{"formula": "CrN₂Ta", "sg": "P4/mmm", "case": "alternating spin-up and spin-down (100) planes", "xc": "PBE", "average volume per atom [Å^3/atom]": 10.0}
{"formula": "NiPtSi₂", "sg": "Pmc2₁", "case": "biaxially strained by +3% in the (100) plane", "xc": "SevenNet-l3i5 (machine-learned potential)", "average volume per atom [Å^3/atom]": 13.9}
{"formula": "Ge₂N₂O", "sg": "Cmc2₁", "case": "biaxially strained by -0.8% in the (001) plane", "xc": "PET-OMat-S (machine-learned potential)", "average volume per atom [Å^3/atom]": 14.1, "expt.": "unstrained Ge2N2O (Cmc21): volume = 13.68 Å³/atom (diffraction)"}
{"formula": "GeNiPd", "sg": "P3m1", "case": "biaxially strained by -0.8% in the (0001) plane", "xc": "MACE-MPA-0 (machine-learned potential)", "average volume per atom [Å^3/atom]": 14.3}
{"formula": "GeSi", "sg": "P6₃mc", "case": "biaxially strained by -4.5% in the (0001) plane", "xc": "GFN1-xTB (tight binding)", "average volume per atom [Å^3/atom]": 21.7}
{"formula": "cubic perovskite CdCsF₃", "sg": "Pm3̄m", "case": "biaxially strained by -0.8% in the (001) plane", "xc": "PET-OMAD-S+D3(BJ) (machine-learned potential)", "average volume per atom [Å^3/atom]": 17.2}
{"formula": "Pb₃S₄Zn", "sg": "R3̄m", "xc": "PBE+D3(BJ)", "average volume per atom [Å^3/atom]": 23.3}
{"formula": "MgCu2-type Be₂Ti", "case": "at 9 GPa", "xc": "r²SCAN", "average volume per atom [Å^3/atom]": 10.4}
{"formula": "IrO₄Ta", "sg": "Cmmm", "xc": "CHGNet 0.3.0 (machine-learned potential)", "average volume per atom [Å^3/atom]": 11.6}
{"formula": "Ru2PdPtSi2", "sg": "P-6m2", "xc": "MACE-MPA-0 (machine-learned potential)", "average volume per atom [Å^3/atom]": 13.7}
{"formula": "K₂NbO₆Ta", "sg": "R3m", "case": "at 6 GPa", "xc": "PET-OMAD-S (machine-learned potential)", "average volume per atom [Å^3/atom]": 12.3}
{"formula": "LiTaO3", "sg": "R-3c", "case": "at 4 GPa", "xc": "r2SCAN+rVV10+SOC", "average volume per atom [Å^3/atom]": 10.3, "expt.": "LiTaO3 (R3c) at ambient pressure: volume = 10.56 Å³/atom (diffraction)"}
{"formula": "TlGaSeTe", "sg": "P3m1", "xc": "PET-OMAD-S+D3(BJ) (machine-learned potential)", "average volume per atom [Å^3/atom]": 27.9}
{"formula": "fcc Ni", "xc": "PBEsol", "average volume per atom [Å^3/atom]": 10.4, "expt.": "volume = 10.94 Å³/atom (293 K, diffraction)"}
{"formula": "Mo₂W", "sg": "Fmmm", "xc": "PBEsol", "average volume per atom [Å^3/atom]": 15.5}
{"formula": "hcp Re", "sg": "P6₃/mmc", "xc": "LDA", "average volume per atom [Å^3/atom]": 14.3, "expt.": "volume = 14.71 Å³/atom (diffraction)"}